Within PET-MAD, on structures that it relaxed and DFT didn't, the (110) surface plane of Mo3Si4 (I4/mmm) (remark: on (110), with the saddle 0.15 eV below the gas) is found to have a barrier to splitting gaseous H2O by a learned potential, which relaxed the structures of 0.00 eV. V_{Ag}^0 in Na2AgTiCl6 (P-31c) (Ag-rich) was studied in DFT (r2SCAN), where its defect formation energy equals -0.07 eV. Within DFT (r2SCAN), La2O3 (Pnma) is found to have an energy of formation of -3.59 eV per atom. As measured, La2O3 (P-3m1) has a formation enthalpy of -1794.1 kJ/mol (298 K). Within DFT (r2SCAN), a dilute Cu solute in Tc3Ni (P63/mmc) is found to have a heat of solution of Cu of 0.19 eV, a heat of solution of Cu at saturation of 0.19 eV, a change of volume by one atom of Cu of 1.0 Å³ and an excess of the heat at saturation over that from the element of 0.00 eV. Within DFT (r2SCAN), K3BiO3 (I-43m) is found to have a density of 4.07 g/cm³, an energy above competing phases of -86 meV/atom and a cohesive energy of 3.43 eV/atom. Sc2TaC2N (P-3m1) was studied in DFT (r2SCAN), where its shear modulus equals 182 GPa and its Young's modulus equals 433 GPa. ZnBe15Se16 (C2/m) was studied in DFT (r2SCAN), where its energy of formation equals -0.40 eV per atom. Within r2SCAN+rVV10, Ag2Te (P212121) is found to have a shear modulus of 19 GPa and a Young's modulus of 51 GPa. ordered Sc0.5Al0.5N (R-3m) was studied in the study of doping limits (r2SCAN, against HSE06's band edges), where its p-type doping limit above the valence-band top equals 0.07 eV, its n-type doping limit below the conduction-band bottom equals -0.91 eV and its higher doping limit equals 0.07 eV. Within r2SCAN+rVV10, CuNi3Te4 (C2/m) is found to have a net moment of 0.00 μB per atom. Ca15Sc(BO3)(SeO3)15 (P1) was studied in r2SCANh, where its energy of formation equals -2.10 eV per atom. The (0001) surface plane of SrY4Si3O13 (P-3) was studied in DFT (r2SCAN), where its ionization potential equals 5.35 eV. Sc17HfZr7Al15C32 (Cm) was studied in DFT (r2SCAN), where its bulk modulus equals 171 GPa. Within DFT (r2SCAN), NbCoSi (Pnma) is found to have a mean energy of a set of vacancies of 2.83 eV. Within hybrid DFT (HSE06), SrCa(O2)2 (P2/c) is found to have a calculated band gap of 5.31 eV. Cs9AlTe2F8 (P-3m1) was studied in hybrid DFT (HSE06), where its net moment equals 0.00 μB per atom. The (001) surface plane of V3Ni9Cu4 (P21/m) (no spin) was studied in DFT (r2SCAN), where its work function equals 4.79 eV. Within an optimally tuned hybrid (PBE-based), ordered BeSn0.5Si0.5P2 (Pmn21) is found to have a tuned share of exact exchange at short range of 23.6 % and a spread of the Wannier function that it's tuned on of 2.94 Å². The (110) surface plane of KHg4InGa4Se6S6 (P1) was studied in DFT (r2SCAN), where its surface energy equals 0.34 J/m². Within B3LYP, Ca16Sn15WO48 (R3) (remark: the magnetic order is undecided) is found to have a net moment of 0.03 μB per atom. CaY6ThC10 (Pm) was studied in DFT (r2SCAN), where its bulk modulus equals 99 GPa. Li4B4C4H (Cm) was studied in DFT (r2SCAN), where its calculated least direct gap equals 1.29 eV. Within r2SCAN+rVV10, the (110) surface of SrTa2Se4 (Pbcm) is found to have a surface energy of 0.84 J/m². Within DFT (r2SCAN), Au2Al3O6 (P-62m) is found to have a calculated band gap of 0.00 eV. The (10-12) surface of ZrN (P63/mmc) was studied in DFT (r2SCAN), where its work function equals 3.55 eV. Experiment gives ZrN (Fm-3m) a work function of 3.9 eV. Within DFT (r2SCAN), MoIrSi (Pnma) is found to have an energy of formation of -0.57 eV per atom. Y3BiO7 (P-1) was studied in DFT (r2SCAN), where its energy of a vacancy of O in a face equals 0.75 eV. Within HSE06, as a correction to r2SCAN, the (11-2) surface plane of Lu2ScAlO6 (P21/c) (against: InP) is found to have an ionisation energy by HSE06 of 7.78 eV and an electron affinity by HSE06 of 1.25 eV. The (001) surface plane of CaCoNiSi2 (I-4m2) was studied in DFT (r2SCAN), where its surface energy equals 1.40 J/m². Within DFT (r2SCAN), PdSi2 (Pa-3) is found to have a calculated band gap of 0.00 eV. SrB6O10 (P21) was studied in DFT (r2SCAN), where its shear modulus equals 140 GPa and its Young's modulus equals 326 GPa. VS (Pnma) was studied in BEEF-vdW, where its volume equals 13.9 Å³ per atom. Experiment gives VS (Pnma) a volume of 14.11 Å³/atom (diffraction).